DFT results

| compound | space group | case | method | remark | result | experiment |
|---|---|---|---|---|---|---|
| cesium hexachlorotantalate (CsTaCl6) | F-43m | - | HSE06 hybrid DFT | - | bulk modulus 4 GPa | - |
| Co3Pt4Cu5 | P3m1 | - | HSE12s | doubtful: the cell isn't fully relaxed | calculated band gap 0.00 eV | - |
| Nb6AgAu3 | Amm2 | - | GGA-PBEsol | - | energy of formation -0.13 eV per atom | - |
| LaPt4CuGa2 | C2/m | - | SevenNet-l3i5 (machine-learned potential) | - | volume 17.6 Å³ per atom | - |
| SmScSi | I4/mmm | - | SevenNet-l3i5 (machine-learned potential) | - | energy of formation -0.64 eV per atom | - |
| CsMg4SbBi2 | P4/mmm | - | r2SCAN meta-GGA | - | hole mass (harmonic mean over directions) 0.326 m_e; shear modulus (Hill average) 15.91 GPa; Young's modulus (Hill average) 38.83 GPa; elastic constant C11 61.66 GPa; elastic constant C12 9.12 GPa | - |
| Co4PtAl5 | P4/mmm | - | HSE06 hybrid DFT | doubtful: it includes the strain energy of another functional's geometry | energy of formation -0.59 eV per atom | - |
| MoFeGa | I4mm | - | GGA-PBEsol | doubtful; without LO-TO splitting | top optical phonon 272 cm⁻¹ | - |
| CaBeNH | P3m1 | - | r2SCAN meta-GGA | - | volume 10.2 Å³ per atom | - |
| niobium diphosphide (NbP2) | C2/m | (010) in-plane biaxial strain of -2% | r2SCAN meta-GGA | - | longest distance from Nb to its first shell of neighbours 3.337 Å; strain normal to the (010) plane 1.337 % | - |
| Cu3NiSe2S2 | Cmm2 | - | PET-OMat-S (machine-learned potential) | - | energy of formation -0.15 eV per atom | - |
| NpAl3 | Pm-3m | +3% uniaxial strain along [110] | SevenNet-0 (machine-learned potential) | not the ground state | energy relative to the unstrained cell 3.085 meV/atom; uniaxial stress, positive in tension 1.645 GPa | - |
| cubic antiperovskite Ba3SnO | - | (001) in-plane biaxial strain of -1.5% | GGA-PBEsol | - | volume 30.7 Å³ per atom | unstrained Ba3SnO (Pm-3m): volume = 32.34 Å³/atom (diffraction) |
| CdHgSe2 | P3m1 | - | SCAN | - | calculated band gap 0.00 eV | - |
| Sc3PtNi2 | P4/mmm | - | PBEsol+DMFT | - | largest lasting moment of a d shell in the paramagnet 0.066 μB; largest instantaneous moment of a d shell 1.006 μB; mass enhancement of the quasiparticles 1.127 | - |
| SrCaY4O8 | F-43m | -2.4% biaxial (001) strain at constant perpendicular cell length | HSE06+BSE | - | refractive index at 589 nm with excitons 1.985 | - |
| NbMo3SSe7 | P3m1 | (0001) in-plane biaxial strain of +0.8% | HSE06 hybrid DFT | - | density of states within about 0.4 eV of the Fermi level 0.178 states/eV per atom | - |
| CuGaSeS | P-4 | - | GGA-PBEsol | - | mean electron mass 0.08 electron masses | - |
| LiOsI6 | R-3m | at 1 gigapascals | GGA-PBEsol | doubtful: the cells may be in different spin or electronic states, so their differences needn't come from the stated change | net moment 0.28 μB per atom | - |
| Cs2SeS2 | Cmc2_1 | - | HSE06 hybrid DFT | - | longest distance from S to its first shell of neighbours 2.214 Å | - |
| Ca2Co2N3 | C2/m | - | GGA-PBEsol | - | volume 12.2 Å³ per atom | - |
| Ni2Cu2Sn3 | Amm2 | - | r2SCAN meta-GGA | - | density of states within about 0.2 eV of the Fermi level 0.438 states/eV per atom; shear modulus (Hill average) 33.62 GPa; Young's modulus (Hill average) 90.14 GPa; Poisson's ratio (Hill average) 0.341; longitudinal speed of sound in a polycrystal 4.060 km/s; transverse speed of sound in a polycrystal 1.995 km/s | - |
| VSn2TaO8 | Immm | - | HSE06 hybrid DFT | - | density 7.156 g/cm³; mean distance to the nearest neighbour 1.996 Å; lattice constant a 6.599 Å; lattice constant b 6.688 Å; lattice constant c 12.56 Å; mean distance from the V site to its 6 nearest neighbours 2.033 Å | - |
| Mg4ZnS4Se | R3m | - | GGA-PBEsol | - | energy of formation -1.26 eV per atom | - |
| HfCuGa2 | Cmcm | at 2 gigapascals | r2SCAN+D3(BJ) | - | volume 15.2 Å³ per atom | - |
| Cr2Ru3Ga | P4/mmm | - | BEEF-vdW | - | density of states within about 0.2 eV of the Fermi level 0.887 states/eV per atom; spin polarisation near the Fermi level 76.16 %; largest spin moment on one atom 1.621 μB; magnetocrystalline anisotropy (positive for an easy axis) 0.019 meV/atom; magnetocrystalline anisotropy per volume (positive for an easy axis) 0.235 MJ/m³; orbital moment of the most magnetic element 0.019 μB | - |
| MgSc3C | Cmmm | at the lattice parameters of MgSc3O | r2SCAN meta-GGA | - | calculated band gap 0.00 eV | - |
| In3Al2As5 | R3m | - | r2SCAN meta-GGA | - | calculated band gap 0.81 eV | - |
| indium tantalate (InTaO4) | Cmcm | -2.4% biaxial (001) strain at constant perpendicular cell length | r2SCAN meta-GGA | - | mean electron mass 0.56 electron masses | - |
| Sr3NiPtO6 | R-3c | - | GGA-PBEsol | - | density 6.997 g/cm³; mean distance to the nearest neighbour 2.143 Å; lattice constant a 9.478 Å; lattice constant c 11.21 Å; mean distance from the Ni site to its 4 nearest neighbours 2.166 Å | a = 9.583, c = 11.155 Å (K4CdCl6-derived rhombohedral, ceramic, hexagonal setting, x-ray diffraction) |
| Sc4TiCd5 | P4/mmm | - | HISS | - | net moment 0.14 μB per atom | - |
| K6AsBi | P-6m2 | - | GGA-PBEsol | without LO-TO splitting | top optical phonon 138 cm⁻¹ | - |